First-principles data

We ran HSEsol on Cs₂₄Sn₇Sb₂Te₂₃ (space group P1, #1) and found that its E_f is -0.94 eV atom⁻¹.

When BiO(NO₃) (space group Pcca, #54) is calculated with optB86b-vdW, the magnetization M is 0.00 μB/atom.

When Mo₄Be₃B₅ (space group P6₃/mmc, #194) is calculated with LDA, the bulk modulus B is 293 GPa.

When Ta17Se3S4 (space group P4mm) is calculated with r2SCAN+rVV10, the mean atomic volume is 17.7 Å³/atom.

We ran r2SCAN+rVV10 on Zr₆TlB₁₀Bi (space group P3m1, #156) and found that its E_f is -0.91 eV atom⁻¹.

We ran r²SCAN on Sr₇Nb₂O₁₂(11-20) (space group R32, #155) and found that its surface energy per unit area is 0.94 J/m².

When TiMo2Al (space group F-43m) is calculated with r²SCAN, the magnetization M is 0.00 μB/atom.

We ran HSEsol on Zn₁₆Ge₁₅Sb₃₂Po (space group P-4, #81) and found that its mean atomic volume is 28.3 Å³/atom.

When the (001) surface of Ni8Cr2O11 (space group P-1) is calculated with r2SCAN+U, the surface energy per unit area is 1.83 J/m².

We ran r²SCAN on chalcopyrite CuBS₂ and found that its computed band-gap energy is 1.95 eV. In experiments on it, the band gap is 3.61 eV (powder, UV-Vis diffuse reflectance).

We ran HSE06+D3 on HgCdGeS₄ (space group Pc, #7) and found that its mean atomic volume is 22.7 Å³/atom.

When MoAl₃ (space group Immm, #71) is calculated with r²SCAN, the mean atomic volume is 15.0 Å³/atom. Experiment gives MoAl3 (Cm) a volume of 15.11 Å³/atom (diffraction).

We ran r²SCAN on the (031) surface of Ca5LaGe3 (space group Imm2) and found that its surface energy per unit area is 0.57 J/m².

We ran PBEsol on Cs₂KCu₄₄Ag₆ (space group P-3m1, #164) and found that its magnetization M is 0.00 μB/atom.

When Li2TiN2 (space group I41/acd) is calculated with HSE06, the computed band-gap energy is 3.39 eV.

When LiP3 (space group Cmcm) is calculated with r2SCAN+rVV10, the bulk modulus B is 43 GPa.

When the (100) surface of Sb2TeSe2 (space group Pnma) is calculated with r2SCAN+rVV10, the surface energy per unit area is 0.22 J/m².

We ran r2SCAN+U+rVV10 on CuNb₃O₈ (space group P2₁/m, #11) and found that its mean atomic volume is 15.0 Å³/atom. Experiment gives CuNb3O8 (P21/c) a volume of 11.67 Å³/atom (diffraction).

When ordered Ga₀.₅Al₀.₅Sb(110) (space group I-42d, #122) is calculated with r2SCAN+rVV10, the ionization energy is 4.90 eV.

When Pd(SeO3)2 (space group P-3) is calculated with r2SCAN+rVV10, the magnetization M is 0.00 μB/atom.

When H at an interstitial site in BN (space group F-43m, #216) is calculated with r²SCAN, the binding energy for single-H insertion is -5.24 eV, the lattice volume expansion due to a single hydrogen interstitial is 5.3 Å^3 and the difference in total cell magnetic moment (with minus without one interstitial H atom) is 1 μ_B.

When SmIrSe₃ (space group Pnma, #62) is calculated with r²SCAN (remark: 4f moments left out), the magnetization M is 0.00 μB/atom.

We ran r²SCAN on V2W3Bi (space group I4/mmm) and found that its maximum atomic magnetic moment μ_max is 1.30 μ_B, its saturation magnetization is 0.14 T, its abs(P(E_F)) is 16 % and its energetic preference for ferromagnetism over the lowest-lying alternative ordering is 9 meV per magnetic atom.

We ran HSE06 on NdAc3Fe2Ga2O12 (space group R32) (remark: 4f moments left out) and found that its maximum atomic magnetic moment μ_max is 3.98 μ_B, its saturation magnetization is 0.00 T and its energetic preference for ferromagnetism over the lowest-lying alternative ordering is -129 meV per magnetic atom.